DFT results

With HSE06, we obtain for ordered Mg0.75Zn0.25Pt (I4/mmm) a volume of 15.1 Å3/atom. With HSE06, we obtain for Be5Sc (P6/mmm) a heat of formation of -0.22 eV/atom. Calculations on AlY2Si2 (Immm) with r2SCAN yield an electrical resistivity at 300 K of 25.8 μΩ cm. With r2SCAN, we obtain for PdOsLa2 (Amm2) a mean density of states in a window of roughly ±0.2 eV centred on EF of 0.380 states/eV per atom, a Drude ħω_p (rms average over x, y and z) of 3.053 eV and a direction-averaged ρλ of 26.24 10⁻¹⁶ Ω m². With PBEsol, we obtain for Ba2SrLa3Ca6 (I4mm) (+3% biaxial strain in the (110) plane, other dimensions held) a mean density of states in a window of roughly ±0.4 eV centred on EF of 1.567 states/eV per atom, a strain energy of 8.544 meV/atom and a ⟨σ∥⟩ (tension positive) of 1.006 GPa. With HISS, we obtain for VGe (P2_13) (at the lattice parameters of RuGe) a calculated Eg of 0.00 eV. Calculations on Ge2Si (P3m1) ((0001)-plane biaxial strain: -1.5%) with HSEsol yield a calculated Eg of 0.88 eV. Calculations on Pd3Ti (I4/mmm) with HSE06 yield a heat of formation of -0.74 eV/atom. When Pd3Ti (P63/mmc) is measured, the formation enthalpy is -260 kJ/mol. With r²SCANh, we obtain for NbRbO3 (R3m) a calculated Eg of 3.60 eV. With HSE06, we obtain for Al2Bi2BaO7 (R32) ((0001)-plane biaxial strain: +1.5%) a strain along the (0001) plane normal of -0.887 %. Calculations on GaInSSe2 (Cc) with r2SCAN yield a heat of formation of -0.72 eV/atom. Calculations on CuGeP2 (I-42d) (-1% biaxial strain in the (001) plane) with HSE06 yield a mean density of states in a window of roughly ±0.2 eV centred on EF of 0.443 states/eV per atom, a strain energy of 0.880 meV/atom and a ⟨σ∥⟩ (tension positive) of -0.726 GPa. Calculations on MgP3 (R-3m) (at the lattice parameters of AlP3) with HSEsol yield a mean density of states in a window of roughly ±0.2 eV centred on EF of 0.257 states/eV per atom. Calculations on NiCo2Mo3 (P-6m2) with r2SCAN yield a mean density of states in a window of roughly ±0.2 eV centred on EF of 0.986 states/eV per atom, a degree of spin polarisation around EF of -11.70 % and a maximum spin magnetic moment on a single atom of 1.216 μB. Calculations on Hf3ScO2S2 (P3m1) with HSE06 yield a mean density of states in a window of roughly ±0.2 eV centred on EF of 0.442 states/eV per atom. Calculations on Zn2Y2Cu2As3P (Cm) (+2% biaxial strain in the (001) plane, other dimensions held) with PBEsol yield a calculated Eg of 0.00 eV. With optB86b-vdW, we obtain for BaAuGa3 (I4mm) a mean density of states in a window of roughly ±0.2 eV centred on EF of 0.424 states/eV per atom. With PBEsol+D3(BJ), we obtain for LaNaTe2 (R-3m) a bulk modulus B0 of 35 GPa. With revTPSS, we obtain for LaKS2 (R-3m) (under uniaxial strain of -3% in the [1-100] direction) a volume of 28.8 Å3/atom. Measurements on unstrained LaKS2 (R-3m) find a volume of 28.79 Å³/atom (300 K, diffraction). Calculations on Zn3Au2Pt (P4/mmm) (at the lattice parameters of NiAu2Zn3) with SevenNet-0 (machine-learned potential) yield a lowest zone-center optical phonon frequency (negative if imaginary) of 36.25 cm^-1. With PBEsol, we obtain for CsK2Ag2H5 (C2/m) (on the lattice of CsK2Na2H5) a lowest zone-center optical phonon frequency (negative if imaginary) of -40.98 cm^-1. Calculations on CdBiP (I212121) with r2SCAN yield a volume of 27.7 Å3/atom. Calculations on Cu3VSe3Te (R3m) with PBEsol yield an elastic Debye temperature θD of 238.4 K. Calculations on LiIn2SbTe2 (I-4m2) (+1.5% biaxial strain in the (110) plane, other dimensions held) with PBEsol yield a strain energy of 2.886 meV/atom and a ⟨σ∥⟩ (tension positive) of 0.901 GPa. With r2SCAN, we obtain for AlLi2NaF6 (R-3) a heat of formation of -3.43 eV/atom. Calculations on Al2GaIn2N5 (Cm) with PBEsol yield an isotropic aggregate VP of 7.070 km s⁻¹, a polycrystalline shear wave velocity of 3.868 km s⁻¹ and an elastic Debye temperature θD of 554.0 K. Calculations on Li3Cl2At (Imm2) ((001)-plane biaxial strain: +2.4%) with r²SCAN+D3(BJ) yield an ε∞ (isotropic average) of 2.919 and a polarization-averaged long-wavelength refractive index of 1.708. With WC, we obtain for Ga2Au2ScSr (P-3m1) a volume of 21.3 Å3/atom. With LAK, we obtain for Rh2LaB2N (I4/mmm) a mean density of states in a window of roughly ±0.2 eV centred on EF of 0.157 states/eV per atom. Calculations on AlMgY (Imma) with HISS yield a calculated Eg of 0.00 eV. Calculations on ScFe2CrN (P4/mmm) (at the lattice parameters of MoFe2ScN) with PBEsol yield a net magnetization of 0.29 Bohr magnetons per atom. Calculations on PtCaAs (P-6m2) (at the lattice parameters of LaPtAs) with r2SCAN yield an electrical resistivity at 300 K of 30.3 μΩ cm.